Simulation summary

[r²SCAN] Sr15Mg16Si16 [I4mm]: bulk modulus = 44 GPa
[r²SCAN] 2H-SiC [No. 186]: net magnetic moment = 0.00 μB per atom
[r²SCAN] beta-ZrSb2: volume = 24.3 Å³ per atom [measured: ZrSb2 (Pnnm): volume = 24.13 Å³/atom (diffraction)]
[r²SCAN] CaGe2O5 [No. 61]: net magnetic moment = 0.00 μB per atom